formula	space group	system	expt.	theory	remark	result
Ga2MoO6	P42/mnm, no. 136	gap: HSE06, wavelength: 589, thickness: 500	-	r2SCAN with independent particles and HSE06's gap, where absorption reaches 1 per μm	0.87 eV above the gap	photon energy at which absorption reaches 1 per μm 2.87 eV
CaGa2Te4	Cccm	-	-	the study of doping limits (r2SCAN+rVV10, against HSE06's band edges)	-	n-type doping limit below the conduction-band bottom -0.29 eV; p-type doping limit above the valence-band top 0.11 eV
MgCu2-type ZrW2(110) slab	-	-	-	DFT (r2SCAN)	-	surface energy 3.20 J/m²
MnNbSe5	P21/m	-	-	r2SCAN+rVV10	-	density 5.84 g/cm³; energy above competing phases 7 meV/atom; cohesive energy 4.12 eV/atom; states at Fermi level 0.33 per eV per atom
sulfur dioxide(100) slab	Aea2, no. 41	-	-	DFT (r2SCAN)	on (100), next to O and S	barrier to splitting gaseous H2 in r2SCAN 1.088 eV; energy of H2's fragments side by side in r2SCAN -0.30 eV; transition-state energy for splitting H2 in r2SCAN 1.09 eV
AgMgGaSe3(310) slab	C2221, no. 20	-	-	r2SCAN+rVV10	-	surface energy 0.52 J/m²
tetragonal CuRh2O4	-	double counting: fixed, kelvin: 600	-	r2SCAN+DMFT at 600 K with no U on the anions and a fixed double counting	-	magnetic ions' share of the states at the poorer edge of the gap by DMFT, taken as 0 if there is no gap or a wide band sets it 0.00 %
Nd2ZnPtO6	P21/c, no. 14	-	-	DFT (r2SCAN)	4f moments left out	net magnetic moment 0.00 μB per atom
Zn2TeSe(01-18) slab	R3m, no. 160	-	-	r2SCAN+rVV10	-	surface energy 0.46 J/m²
PdAl8Si7O28	P1, no. 1	-	-	DFT (r2SCAN)	-	formation energy -2.88 eV per atom
Ti6O2N(2-1-11) slab	P-31m, no. 162	-	-	RPBE	-	adsorption energy of H by RPBE -1.12 eV
ottemannite (tin sesquisulfide)	-	-	volume = 23.28 Å³/atom (diffraction)	DFT (r2SCAN)	-	volume 24.9 Å³ per atom
BaTl2Sb(111) slab	P4/mmm, no. 123	-	-	r2SCAN+rVV10	perhaps lowered by a distortion	surface energy 0.45 J/m²
CsYHgSe3(010) slab	Cmcm, no. 63	-	-	r2SCAN+rVV10	-	ionization potential 3.01 eV
Ba4Nb2O9	P-6, no. 174	-	-	DFT (r2SCAN)	-	volume 17.4 Å³ per atom
orthorhombic germanium monosulfide	-	-	band gap = 1.59 eV (single crystal, room-temperature absorption)	HSE06 with spin-orbit coupling	-	calculated band gap 1.68 eV
Rb2TeO3	C2/m	-	-	DD-r2SCANH with spin-orbit coupling	-	calculated band gap 6.72 eV
In11CrMo12O48	Cmmm, no. 65	-	-	r2SCAN+U	-	bulk modulus 210 GPa
Cu16MgFe7Sn8Se32	I-42m	-	-	DFT (r2SCAN)	-	density 5.51 g/cm³; energy above competing phases 27 meV/atom; cohesive energy 3.57 eV/atom; states at Fermi level 0.00 per eV per atom
BaCdGeTe4	Ama2, no. 40	-	-	r2SCAN+rVV10	-	net magnetic moment 0.00 μB per atom
LaPt2Si2(103) slab	P4/nmm, no. 129	-	-	r2SCAN+rVV10	-	work function 3.97 eV
Bi2SnTe4	R-3m, no. 166	-	-	the RPA on parting layers (on PBEsol's orbitals, with r2SCAN+rVV10's spacing and relaxation)	-	exfoliation energy by the RPA 16.9 meV/Å²
InGaAsP	Pmm2, no. 25	-	-	r2SCAN+rVV10	-	flatness of the equilibrium shape 1.05; sphericity of the equilibrium shape 0.92
Sr3Sb2Te2S4	R-3m, no. 166	-	-	r2SCAN+rVV10	-	density 4.69 g/cm³; energy above competing phases 35 meV/atom; cohesive energy 4.03 eV/atom
K2Pd3S4	Fddd	-	-	hybrid DFT (HSE06)	-	calculated band gap 2.20 eV
Li4V5O10	P-1, no. 2	neutral point defect Va_O, O-rich	-	r2SCAN+U	-	formation energy 5.37 eV
CsLu3Cu2Te6	C2/m, no. 12	-	-	r2SCAN+rVV10	-	formation energy -1.20 eV per atom
Sr23SnNb4O32	Cm	-	-	DFT (r2SCAN)	-	bulk modulus 89 GPa
In2SnBr6	R3, no. 146	-	-	HSE06+D3	-	volume 34.1 Å³ per atom
Ti2V4O9	P-3c1	-	-	hybrid DFT (HSE06)	-	calculated least direct gap 1.49 eV
TaNb2Si2(111) slab	P4/mbm, no. 127	-	-	DFT (r2SCAN)	-	surface energy 2.32 J/m²
Gd3FeO6	Cmc21, no. 36	-	-	DFT (r2SCAN)	-	volume 13.9 Å³ per atom